First-principles data

| compound | symmetry | case | theory | remark | result | measured |
|---|---|---|---|---|---|---|
| ordered In₀.₇₅Al₀.₂₅P₀.₅Sb₀.₅ | No. 38 | - | PBE | - | K0 49 GPa | - |
| fluorite-type PtGa₂ | - | - | PET-OMat-S (machine-learned potential) | - | polycrystalline longitudinal sound velocity 3.417 km s⁻¹; shear sound speed (polycrystalline) 1.390 km s⁻¹; θD from the mean sound velocity 178.2 K | - |
| ordered W₀.₇₅Mo₀.₂₅Ge₀.₂₅Si₁.₇₅ | No. 25 | +1.5% shear strain between [001] and [010] | PBEsol | - | density of states within about 0.4 eV of the Fermi energy 0.142 states/eV per atom; elastic strain energy 1.939 meV per atom; τ_shear 3.052 GPa | - |
| CaLa2FeO6 | R-3 | +0.5% uniaxial strain along [0001] | PBE+U | - | net spin moment 0.4 μ_B/atom | - |
| TiNb₂N₃ | No. 139 | +2% uniaxial strain along [110] | PBE | - | cell volume per atom 11 Å³/atom | - |
| Bi4AsO4I | C2/m | - | r2SCAN+D3(BJ) | - | CBM effective mass 0.17 m0 | - |
| Sr₂ZrSnO₆ | No. 87 | - | PBE | - | static relative permittivity 29 | - |
| ordered Sn₀.₅Ge₀.₅Sb₂Te₄ | - | sheet, +1% uniaxial strain along a shortest lattice vector | PBE | - | CBM effective mass 0.10 m0 | - |
| ordered Sn₀.₅Ge₀.₅O₂ | No. 65 | -1.5% biaxial strain in the (010) plane | rigid-ion Morse (force field) | - | cell volume per atom 10 Å³/atom | - |
| NbW | No. 166 | - | r2SCAN | - | cell volume per atom 17 Å³/atom | - |
| ordered GaSb₀.₂₅As₀.₇₅ | No. 156 | - | LDA | - | cell volume per atom 24 Å³/atom | - |
| Al₂ScN₃ | No. 156 | - | HSE06 | - | theoretical Eg (direct) 4.274 eV | - |
| In2GaAs3 | Imm2 | +6.75% shear strain between [001] and [100] | r2SCAN | - | lowest optical-branch frequency at the BZ center (negative for an imaginary mode) 55.06 1/cm | - |
| CoNi3Si4 | Pm | +2% uniaxial strain along [010] | PBE | - | longest center-to-vertex distance in the Co coordination polyhedron 2.357 Å; average transverse strain -0.891 % | - |
| orthorhombic-I HfO₂ | No. 61 | +0.8% biaxial strain in the (001) plane | HSE06@PBE | - | theoretical Eg (direct) 5.854 eV | unstrained HfO2 (monoclinic, P21/c): smallest direct gap 5.61 eV (powder, 300 K, diffuse reflectance) |
| MnP-type CrAs | - | -1.6% biaxial strain in the (100) plane | PBE | - | theoretical energy gap 0.0 eV | unstrained CrAs (MnP type, Pnma): band gap 0 eV (a metal, no gap) |
| Y₃MnNi₅ | No. 148 | - | PBE | - | net spin moment 0.0 μ_B/atom | - |
| ordered SnHfS₃.₅Se₀.₅ | No. 156 | - | PBE+D3(BJ) | - | cell volume per atom 22 Å³/atom | - |
| alpha-BeO | - | -0.5% biaxial strain in the (0001) plane | PBE | - | cell volume per atom 7 Å³/atom | unstrained BeO (P63mc): volume 6.90 Å³/atom (diffraction) |
| Ti₂PbSnO₆ | No. 148 | - | SevenNet-l3i5 (machine-learned potential) | - | K0 79 GPa | - |
| Sr₂MgBiO₆ | No. 225 | - | r2SCAN | without LO-TO splitting | highest optical phonon frequency at Γ 719 1/cm | - |
| Ag | No. 229 | - | PW91 | - | density of states within about 0.2 eV of the Fermi energy 0.287 states/eV per atom; average Fermi velocity 13.71 10⁵ m/s; elastic constant C11 84.94 GPa; elastic constant C12 93.95 GPa; elastic constant C44 52.52 GPa | - |
| WCo₂Al | No. 123 | - | LDA | - | heat of formation -0.4 eV/atom | - |
| ZrMo₂O₈ | - | sheet, +3.2% uniaxial strain in its plane, at right angles to a shortest lattice vector | r2SCAN | doubtful | mh* (harmonic average over directions) 6.329 m0 | - |
| Co₅Pd₃ | No. 187 | - | MEAM (force field) | - | VRH shear modulus G 74.81 GPa; E_VRH 200.4 GPa; elastic constant C11 325.9 GPa; elastic constant C12 165.2 GPa; elastic constant C13 138.9 GPa; elastic constant C33 332.3 GPa | - |
| Ca₂FeMoO₆ double perovskite | - | +3% biaxial strain in the (010) plane, other dimensions held | PBEsol | doubtful | theoretical energy gap 0.2 eV | - |
| Mn₃Co₂O₅ | No. 166 | - | LDA | - | net spin moment 1.9 μ_B/atom | - |
| Li₂AgAl₃O₆ | No. 12 | - | PBE0@PBE | - | theoretical Eg (direct) 5.289 eV | - |
| Y₄AsO₄Cl | No. 10 | +0.5% uniaxial strain along [010] | PBE | - | elastic strain energy 0.162 meV per atom; stress along the uniaxial loading direction (positive for tension) 0.667 GPa | - |
| PbSiPAs | R3m | - | PBE+D3(BJ) | - | heat of formation 0.1 eV/atom | - |
| RuFe | Cm | +0.5% biaxial strain in the (001) plane | PBEsol | doubtful | density of states within about 0.2 eV of the Fermi energy 1.438 states/eV per atom; elastic strain energy 1.035 meV per atom; average in-plane normal stress (+ tensile, − compressive) 2.832 GPa | - |
| hexagonal Na₃Sb | - | +1.2% biaxial strain in the (11-20) plane | SevenNet-l3i5 (machine-learned potential) | - | lowest optical-branch frequency at the BZ center (negative for an imaginary mode) 39.03 1/cm | - |